Q: What does DFT-r2SCAN give for tetragonal TiPd9Sn2 intermetallic (P4/mmm)?
A: The formation energy is -0.56 eV/atom.

Task: estimate the DFT-r2SCAN result for tetragonal CaMnFeC2 (calcium manganese iron carbide) (I-4m2).
Answer: mean interband ε2 from 800 to 2500 nm 19

Task: estimate the DFT-r2SCAN result for monoclinic SrZn2N2 (strontium zinc nitride) (C2/m).
Answer: nearest neighbours (Zn–N) 2.01 Å and nearest neighbours (Sr–N) 2.62 Å

Q: What does r2SCAN+rVV10 give for orthorhombic NiIr2Se5 (nickel iridium selenide) (Cmcm)?
A: The resistivity times mean free path along worst axis is 374 ×10⁻¹⁶ Ω m².

Q: What does DFT-r2SCAN give for orthorhombic GaSiP3 (Pnma)?
A: The colour CIELAB (L*) is 74, the colour CIELAB (a*) is -1, the colour CIELAB (b*) is -1 and the colour CIELAB (C*) is 2.

Q: What does DFT-r2SCAN give for ScTi2Zn2 (C2/m)?
A: The formation energy is -0.21 eV/atom.

Q: What does r2SCAN+U give for InWO4 (Cmmm) (remark: Two compounds that might be among its lowest competing phases, W8O21 (from the Materials Project, space group Pbam, with 116 atoms in its primitive cell) and W25O73 (from the Materials Project, space group P2/c, with 196 atoms in its primitive cell), went uncalculated, so the energy above the hull may be too low)?
A: The energy above hull is 0.0 meV/atom.

Q: What does DFT-HSE06 give for tetragonal Rb3Ca2Br7 (rubidium calcium bromide) (I4/mmm)?
A: The calculated least direct gap is 5.56 eV and the calculated band gap with spin-orbit coupling is 5.27 eV.

Task: estimate the DFT-r2SCAN result for Au2S (Cmcm).
Answer: gap slope with pressure -33.8 meV/GPa, calculated gap slope with log volume 2.10 eV, calculated least direct gap slope with log volume 1.82 eV and hydrostatic bulk modulus 62.3 GPa
Experiment gives Au2S (cubic cuprite-type, Pn-3m) a bulk modulus of 18.6 GPa (powder, 300 K, diamond-anvil cell synchrotron XRD).

Q: What does DFT-r2SCAN give for NaBiWMoO8 (I-4)?
A: The mean electron effective mass is 2.40 m_e.

Q: What does DFT-r2SCAN give for SrYCuSi3 (Fmmm)?
A: The field gradient Vzz (Sr) is 0.50 ×10²¹ V/m², the field gradient's asymmetry (Sr) is 0.05, the quadrupole coupling size (Sr) is 3.65 MHz, the highest NQR line (Sr) is 0.609 MHz, the field gradient Vzz (Y) is -2.03 ×10²¹ V/m² and the field gradient's asymmetry (Y) is 0.01.

Q: What does DFT-r2SCAN give for Sr2Pt5B4 (C2/m)?
A: The colour CIELAB (L*) is 74, the colour CIELAB (a*) is 0.00, the colour CIELAB (b*) is 2 and the colour CIELAB (C*) is 2.